First-principles data

formula, space group, case, measured, functional, theoretical VBM–CBM gap [eV]
PbSiP2, P3m1, -, -, HSEsol, 0.7
MgZnO2 (magnesium zinc oxide), P4/mmm, -3% uniaxial strain along [110], "MgZnO2 (alloy, P63mc): band gap 4.5 eV (film)", DFT (PBEsol), 1.5
TiO2 (titanium oxide), P42/nmc, -, TiO2 (phase not stated): band gap 3.22 eV, GW (G₀W₀@PBE), 3.8
ScSb3Te6, -, 2D sheet, -, HSE06 hybrid DFT, 1.2
ScAlN2, P4/mmm, -, -, r2SCANh, 1.8
M'-YTaO4, P2/c, at 15 GPa, "YTaO4 (P2/c) at ambient pressure: band gap 5.1 eV (powder, absorption edge and luminescence excitation)", MS2, 4.2
Sn2Ge3S2Te3, Cm, "-2.4% uniaxial strain along [010], other dimensions held", -, PBE0@PBE, 1.1
Sn3GeSi2N8, Pm, -1.6% biaxial strain in the (010) plane, -, PBE0@PBE, 3.3
Cs2SnBr2I4, Imm2, +1.6% uniaxial strain along [001], "Cs2SnBr2I4 (alloy, Fm-3m): optical gap 1.4 eV (film, UV-vis-NIR absorption edge)", HSE06@PBE, 1.2
Au-Ag compound AuAg4, Ccce, -, -, DFT (PBEsol), 0.0
Cs2O6IBr, Cm, -, -, PBE0@PBE, 5.2
CdPbSSe, R3m, +2% biaxial strain in the (10-10) plane, -, rev-vdW-DF2, 0.5
AsRuO3, R3m, -, -, DFT-LDA, 0.0
TlPbI3, Pm-3m, -, TlPbI3 (Cmcm): band gap 2.3 eV (indirect), DFT (PBE), 1.4
Hf2ZrTiO8 (hafnium zirconium titanium oxide), Cmmm, -1.2% biaxial strain in the (010) plane, -, HSEsol, 4.3
AlB7N8, Cmm2, "-3% uniaxial strain along [001], other dimensions held", -, GFN1-xTB (tight binding), 2.4
Ga3NAsSb, P3m1, -, -, HSE03, 0.0
Cs2ClBr, C2/m, +1.6% biaxial strain in the (001) plane, -, DFT (PBEsol), 4.5
GeSi2N4, P21/m, "+1.6% biaxial strain in the (001) plane, other dimensions held", -, PBE+D3, 3.2
hcp Pd, -, started as hcp, "Pd (phase not stated): band gap 0 eV (a metal, no gap)", PW91, 0.0
Ag3In3BiSb (silver indium bismuth antimonide), Pmm2, -, -, DFT (PBEsol), 0.0
Na3LiS4 (sodium lithium sulfide), P-3m1, "+2.4% biaxial strain in the (0001) plane, other dimensions held", -, DFT-LDA, 1.2
InGaN2, P3m1, -, "In0.5Ga0.5N (alloy, wurtzite, P63mc): band gap 1.75 eV (film, 295 K, optical absorption)", r2SCAN meta-GGA, 0.6
TeMoO6, P4/mbm, -, -, revTPSS, 0.3